Al4SbAs3 (P-43m), +1.5% biaxial strain in the (001) plane, other dimensions held | DFT-PBEsol (remark: without LO-TO splitting) | highest Γ-point phonon frequency: 372 cm-1
CrNbSe$_{4}$ (P$\bar{6}$m2) | SevenNet-0 (machine-learned potential) (remark: doubtful: it includes the strain energy of another functional's geometry) | formation enthalpy: -0.6 eV atom⁻¹
SnCSi$_{6}$ (R3m) | DFT-PBEsol | lowest optical phonon frequency at Γ (imaginary shown as negative): 89.44 cm-1
Al$_{4}$HfZrC$_{5}$ (R3m), +1.5% uniaxial strain along [11-20], other dimensions held | DFT-PBE | calculated bandgap: 0.0 eV
Ni (Fm$\bar{3}$m), -2.25% uniaxial strain along [110], other dimensions held | PET-OMat-S (machine-learned potential) | strain-induced change in total energy: 6.591 meV atom⁻¹ | tension-positive uniaxial stress: -9.055 GPa
InGa5N6 (P3m1) | PET-OMAD-S (machine-learned potential) | formation enthalpy: -0.5 eV atom⁻¹
NiO, nanosheet | LDA+U | electron work function: 5.5 eV
ordered Cd$_{0.5}$Hg$_{0.5}$Te (P3m1) | PET-OMAD-S (machine-learned potential) | modulus of rigidity (Hill average): 11.60 GPa | Hill-averaged Young's modulus: 31.68 GPa | elastic stiffness coefficient c$_{11}$: 56.08 GPa | elastic stiffness coefficient c$_{12}$: 35.06 GPa | elastic stiffness coefficient c$_{13}$: 26.70 GPa | elastic stiffness coefficient c$_{33}$: 66.08 GPa
Y$_{2}$GaN$_{3}$ (I4/mmm) | GW (G0W0@PBE) | calculated bandgap: 1.2 eV
SnSi$_{2}$O$_{6}$ (C2), +1.5% biaxial strain in the (001) plane | HSE06@PBE | calculated bandgap: 5.2 eV
CrSSe (P2/m) | rev-vdW-DF2 (remark: doubtful) | volume: 17 Å³ per atom
AuGaF$_{4}$ (Cmmm), on the lattice of AuScF4 | PBE+D3(BJ) | mean NN distance: 2.034 Å | average nearest-neighbor distance at the 6-coordinate Ga site: 1.972 Å
Sn4S5Se3 (Cm), -2% biaxial strain in the (001) plane | DFT-PBEsol | largest Sn–ligand distance in the first coordination shell: 2.694 Å | strain along the (001) plane normal: 0.878 %
ordered Ta$_{0.5}$Nb$_{0.5}$P (P$\bar{6}$) | PET-OMAD-S (machine-learned potential) | modulus of rigidity (Hill average): 46.69 GPa | Hill-averaged Young's modulus: 126.4 GPa | elastic stiffness coefficient c$_{11}$: 173.6 GPa | elastic stiffness coefficient c$_{12}$: 130.7 GPa | elastic stiffness coefficient c$_{13}$: 107.6 GPa | elastic stiffness coefficient c$_{33}$: 270.4 GPa
InGa$_{4}$AlN$_{6}$ (Cm) | GFN1-xTB (tight binding) | modulus of rigidity (Hill average): 45.76 GPa | Hill-averaged Young's modulus: 118.0 GPa
RuCoNiSi$_{6}$ (P3m1) | MACE-MPA-0 (machine-learned potential) | volume: 14 Å³ per atom
Ti2NbVO8 (Immm), -0.8% biaxial strain in the (010) plane | DFT-PBEsol | volume: 10 Å³ per atom
KTaO3 (Pm-3m), -1.6% biaxial strain in the (001) plane | MACE-MPA-0 (machine-learned potential) | strain-induced change in total energy: 9.297 meV atom⁻¹ | average in-plane stress (σ$_{xx}$ + σ$_{yy}$)/2 (tensile > 0): -7.392 GPa
GeSi$_{2}$O$_{6}$ (C222) | HSE06@PBE | calculated E$_{g}$ (direct): 6.454 eV
MoSTe (P3m1), -0.5% biaxial strain in the (0001) plane | PBE+D3(BJ) | density of states within about 0.4 eV of the Fermi energy: 0.119 states/eV per atom | strain-induced change in total energy: 0.777 meV atom⁻¹ | average in-plane stress (σ$_{xx}$ + σ$_{yy}$)/2 (tensile > 0): -1.073 GPa
TaGeC2 (P3m1), P3m1 order with 38% unlike pairs | DFT (LDA) | calculated bandgap: 0.0 eV
PtNi$_{3}$Ge$_{4}$ (Pm) | DFT-PBEsol | volume: 14 Å³ per atom
NbMnB$_{4}$ (Pmmm), +1.5% uniaxial strain along [010] | DFT-PBEsol | density of states within about 0.4 eV of the Fermi energy: 0.404 states/eV per atom | largest on-site spin moment: 1.966 Bohr magnetons | strain-induced change in total energy: 2.269 meV atom⁻¹ | tension-positive uniaxial stress: 5.739 GPa
zinc-blende AlP (F$\bar{4}$3m), -1.6% uniaxial strain along [110] | DFT (r2SCAN) | calculated E$_{g}$ (direct): 3.854 eV; vs observed: unstrained AlP (F-43m): smallest direct gap = 3.62 eV (experimental value from Madelung's handbook)
ordered W$_{0.375}$Mo$_{0.625}$N (P$\bar{3}$m1), -1% biaxial strain in the (0001) plane | DFT-PBEsol | density of states within about 0.4 eV of the Fermi energy: 0.372 states/eV per atom | strain-induced change in total energy: 5.432 meV atom⁻¹ | average in-plane stress (σ$_{xx}$ + σ$_{yy}$)/2 (tensile > 0): -8.222 GPa
NaI (Cmmm) | PBE+D3(BJ) | direction-averaged optical dielectric constant: 3.565 | mean long-wavelength refractive index: 1.888; vs observed: NaI (NaCl structure, Fm-3m): electronic permittivity = 2.91 (square of refractive index); NaI (cubic, Fm-3m): refractive index = 1.774 (at 589 nm)
GaBP$_{2}$ (P$\bar{4}$m2) | DFT-PBE (remark: without LO-TO splitting) | highest Γ-point phonon frequency: 685 cm-1
Li$_{2}$Al$_{4}$PtNi (R$\bar{3}$m) | DFT-PBE | density of states within about 0.2 eV of the Fermi energy: 0.249 states/eV per atom
Mg2CdZnO4 (P4/mmm), +1.5% biaxial strain in the (001) plane | DFT (LDA) | volume: 11 Å³ per atom
Ba$_{2}$CaTi$_{3}$O$_{9}$ (P4/mmm) | LAK | calculated E$_{g}$ (direct): 2.607 eV
PbSbAsO$_{6}$ (P$\bar{3}$1c), -1.2% biaxial strain in the (0001) plane | DFT-PBEsol | volume: 14 Å³ per atom
ordered CuIn$_{0.75}$Ga$_{0.25}$O$_{2}$ (P2/m) | DFT-PBE (remark: doubtful: the gap is so narrow that the bands may be inverted) | electron band mass: 0.48 m₀